DFT results

[PET-OMat-S (machine-learned potential)] Ta2GaC (R3m): volume = 14.4 Å³ per atom
[rVV10] YLiI4 (P2/m): volume = 36.9 Å³ per atom
[r2SCAN] BeCd2MgSe4 (Pm) (remark: without LO-TO splitting): highest zone-center phonon = 463 cm⁻¹
[HISS] AuNi3 (Pm-3m): density of states within about 0.2 eV of the Fermi level = 0.630 states/eV per atom, spin polarisation near the Fermi level = -77.02 %, largest spin moment on one atom = 0.902 μB
[OFR2] RhGe2 (Fm-3m): density of states within about 0.2 eV of the Fermi level = 0.399 states/eV per atom, mean Fermi velocity = 7.361 10⁵ m/s
[PBEsol] CuRu3Si2 (P4/mmm): elastic constant C33 = 356.2 GPa, elastic constant C44 = 112.8 GPa, Drude plasma energy (mean over directions) = 5.886 eV, Drude plasma energy (in the basal plane) = 6.709 eV, Drude plasma energy (along c) = 3.731 eV, resistivity times mean free path, ρλ (mean over directions) = 7.774 10⁻¹⁶ Ω m²
[r2SCAN+SOC] Zn4CuIr2 (Cmmm), on the lattice of Ir2AuZn4: density of states within about 0.2 eV of the Fermi level = 0.284 states/eV per atom
[PBEsol] CdNa2GeSeS3 (Cm): bulk modulus = 31 GPa
[PBEsol+U] AuLuF6 (R-3), on the lattice of YAuF6: density of states within about 0.2 eV of the Fermi level = 0.751 states/eV per atom
[SG4] WMoRuPt (Ama2): density of states within about 0.2 eV of the Fermi level = 0.715 states/eV per atom
[MACE-MPA-0 (machine-learned potential)] ordered Mg0.5Zn0.5Y (P4/mmm): shear modulus (Hill average) = 25.02 GPa, Young's modulus (Hill average) = 63.51 GPa, elastic constant C11 = 71.67 GPa, elastic constant C12 = 33.41 GPa, elastic constant C13 = 38.50 GPa, elastic constant C33 = 52.15 GPa
[r2SCAN] AlIrTiMg (F-43m): static dielectric constant = 36.4
[PET-MAD-S 1.6 (machine-learned potential)] Cu2AgPSe4 (I-42m) (remark: without LO-TO splitting): highest zone-center phonon = 354 cm⁻¹
[HSE06] Mg5SSeTe3 (R3m): calculated smallest direct gap = 2.534 eV
[PBEsol] Zn2GeO4 (zinc orthogermanate) (I-42d), at 9 GPa (remark: without LO-TO splitting): highest zone-center phonon = 767 cm⁻¹; vs experimental value: Zn2GeO4 (R-3) at ambient pressure: highest zone-centre phonon = 802 cm⁻¹ (micro-Raman)
[HISS] Ag2InGaTeSe3 (P1): calculated band gap = 1.60 eV
[PBEsol] ordered Mg0.75Cd0.25 (Fm-3m), on the lattice of Mg3Nd: mean distance to the nearest neighbour = 3.193 Å, mean distance from the Cd site to its 8 nearest neighbours = 3.193 Å
[r2SCAN] GaYO2S (P4mm) (remark: without LO-TO splitting): highest zone-center phonon = 571 cm⁻¹
[PBEsol] Pt5NiTi (P4/mmm): calculated band gap = 0.00 eV
[PBEsol] CoMoNbTi (F-43m): density of states within about 0.2 eV of the Fermi level = 0.640 states/eV per atom, spin polarisation near the Fermi level = 12.90 %, shear modulus (Hill average) = 93.01 GPa, Young's modulus (Hill average) = 243.0 GPa, elastic constant C11 = 372.1 GPa, elastic constant C12 = 127.3 GPa
[MACE-MPA-0 (machine-learned potential)] UCu3O4 (I4/mmm) (remark: doubtful: it relaxed to a cell whose proportions differ from the given one's by over 8%; without LO-TO splitting): highest zone-center phonon = 611 cm⁻¹
[HSE06] cotunnite-type strontium dihydride (Pnma): calculated band gap = 4.17 eV
[PBEsol] orthorhombic LaScO3 (Pnma), +0.8% biaxial strain in the (001) plane: lowest optical phonon at the zone centre (negative if imaginary) = 89.82 cm⁻¹, mean electronic relative permittivity = 5.067, long-wavelength refractive index (mean over directions) = 2.251; vs experimental value: LaScO3 (Pnma): refractive index = 2.11 (film, ellipsometry at 400 nm)
[PBEsol] Zr4CN2 (I-4m2): density of states within about 0.2 eV of the Fermi level = 0.611 states/eV per atom